With DFT-LDA, we obtain for the (010) surface of Li3TaO4 (space group C2/m) (7.6 Å film) a calculated band gap of 1.91 eV. Experiment gives bulk Li3TaO4 (alloy, Fm-3m) a band gap of 4.65 eV. With DFT-LDA, we obtain for Sb substituting for Si (site 2 of 4) in TiNi3Si8 (space group C2/m) (1 in 24) (remark: doubtful: it includes the strain energy of another functional's geometry) a substitution energy of 2.07 eV. Calculations on a neutral missing selenium atom (V_{Se}) in La2PtSe (space group P63/mmc) (32 atoms per supercell) with HSE06 hybrid DFT yield a DOS near EF (about ±0.4 eV) of 0.556 states/eV per atom. With r2SCAN meta-GGA, we obtain for SrPb3Cu2O6 (space group C2) (remark: doubtful: the cell and its end members may not have kept one structure) an enthalpy of mixing ΔH_mix from the Immm end members Sr2CuO3 and Pb2CuO3 of -19.24 meV per atom. Calculations on Li2O (110) (space group P42/mnm) (9.1 Å thin film) with DFT (PBEsol) yield a VBM depth below vacuum of 3.19 eV. With DFT (PBEsol), we obtain for WNiIrCo (space group Ama2) a crystallographic density Dx of 16.41 g cm⁻³, an average distance from each atom to its closest neighbor of 2.541 Å, a cell parameter a of 4.211 Å, a b of 9.053 Å, a cell parameter along the c axis of 5.241 Å and an average distance from Ir to its 12 nearest neighbors of 2.615 Å. Calculations on the (001) surface of VNbO4 (space group I41/a) (12.6 Å film) with BEEF-vdW yield a largest local magnetic moment (spin contribution) of 1.817 Bohr magnetons. With rVV10, we obtain for a neutral Se vacancy (site 3 of 4) in NbWMo2Se8 (space group Imm2) (24-atom cell, from the pure elements) a defect formation enthalpy ΔHf of 2.99 eV. Calculations on Mg8Bi (001) (space group I4/mmm) (8.9 Å thin film) with r2SCAN meta-GGA yield a vacuum work function of 3.76 eV. With v2-sregTM, we obtain for ordered Sr0.5Ca0.5Si2 (100) (space group I-4m2) (10.8 Å thin film) (remark: doubtful) a DOS near EF (about ±0.2 eV) of 0.388 states/eV per atom. With r2SCAN meta-GGA, we obtain for vanadium on the gallium site in delafossite CuGaO2 (space group R-3m) (with 25% vanadium) an optical absorption threshold at 10 per micron of 2.953 eV, a reflectivity at 589 nm of 19.64 %, a refractive index at 589 nm of 2.585, an extinction coefficient at 589 nm of 0.118, a refractive index at 193 nm of 1.922 and an extinction coefficient at 193 nm of 0.907. Calculations on a neutral Cr vacancy in TiCrC2 (space group P63/mmc) (32-atom cell) with HSE06 hybrid DFT yield a DOS near EF (about ±0.4 eV) of 0.218 states/eV per atom. With r2SCAN meta-GGA, we obtain for a free-standing 2D crystal of ordered SnS1.2Se0.8 a cell parameter a of 3.742 Å, a b of 32.32 Å and a distance between the outermost atomic planes of 3.221 Å. With HISS, we obtain for a free-standing 2D crystal of ordered BiSbS1.5Te1.5 a VBM depth below vacuum of 5.85 eV. Calculations on Cu3AsTe4 (space group Pmn21) with DFT (PBEsol) yield a volume per atom of 25.8 Å^3/atom. With PET-OMat-S (machine-learned potential), we obtain for B4Si4Ge4AsP3 (space group P-4) a GH of 79.20 GPa, an aggregate Young's modulus Y (VRH) of 189.7 GPa, a stiffness matrix element C11 of 187.2 GPa, a stiffness matrix element C12 of 64.52 GPa, a stiffness matrix element C13 of 64.02 GPa and a stiffness matrix element C33 of 180.5 GPa. Calculations on the (010) surface of HgZn3STe3 (space group Amm2) (17.0 Å film) with r²SCAN+rVV10 yield a CBM depth below vacuum of 4.88 eV. With DFT (PBEsol), we obtain for ordered InP0.8Sb0.2 (space group Imm2) an enthalpy of formation of -0.15 eV atom⁻¹. With DFT (PBEsol), we obtain for majindeite (Mg2Mo3O8) (remark: doubtful: this method may have relaxed the cell to another structure than the given one) a cell parameter a of 5.745 Å and a cell parameter along the c axis of 10.33 Å. Measurements on it find a = 5.763, c = 9.877 Å (293 K, diffraction). Calculations on a sheet of Sb6SeTe8 (space group C2/m) (2 layers) with HSE06+D3 yield a cleaving energy of 0.26 J m⁻². Calculations on ordered Mg0.2Hg0.8S0.2Te0.4Se0.4 (space group Pm) with r2SCAN meta-GGA yield an enthalpy of formation of -0.39 eV atom⁻¹. Calculations on the (010) surface of Mg2Cd3S2Se3 (space group Cm) (6.3 Å film) with MS-B86bl yield a CBM depth below vacuum of 3.37 eV. Calculations on Li4CuNBr2 (100) (space group Immm) (7.3 Å thin film) with HISS+SOC yield a calculated minimum direct energy gap of 2.188 eV. Calculations on titanium on the molybdenum site (Ti_{Mo}) in VMo2CrN4 (space group P-6m2) (on 1 of 8 sublattice sites) with DFT (PBEsol) yield a DOS near EF (about ±0.4 eV) of 0.449 states/eV per atom. Calculations on Mn6BSi2 (space group P-62m) with SOGGA yield an enthalpy of formation of -0.44 eV atom⁻¹. With HSEsol, we obtain for SrRhGa3 (100) (space group I4mm) (10.8 Å thin film) (remark: doubtful: it includes the strain energy of another functional's geometry) a γ_surf of 1.06 J m⁻². With r²SCAN+rVV10, we obtain for phosphorus on the oxygen site (P_{O}) (3-fold site) in Pb3O4 (space group Pbam) (on 1 of 16 sublattice sites) (remark: doubtful: it includes the strain energy of another functional's geometry) a substitution energy of 4.39 eV. Calculations on calcium on the magnesium site (Ca_{Mg}) in MgFeBi2O6 (space group R3) (on 1 of 4 sublattice sites) with r2SCAN meta-GGA yield a DOS near EF (about ±0.4 eV) of 0.113 states/eV per atom. With r²SCAN+rVV10, we obtain for Zr2Co2Al (010) (space group Immm) (13.0 Å thin film) a γ_surf of 2.43 J m⁻². With r²SCAN+SOC, we obtain for LuIrAl (space group P-62m) a DOS near EF (about ±0.2 eV) of 0.576 states/eV per atom. Calculations on Hf substituting for Y in a sheet of YI3 (1 in 8) with r2SCAN meta-GGA yield a calculated widest band gap in the vicinity of the Fermi level of 2.636 eV and a calculated E_gap (HOMO-LUMO) of 0.554 eV. Calculations on a neutral carbon interstitial (C_{i}) in Hf2CN (space group R3m) (28 atoms per supercell, pure elements as reference) with PET-MAD-S 1.6 (machine-learned potential) yield a defect formation enthalpy ΔHf of 1.16 eV.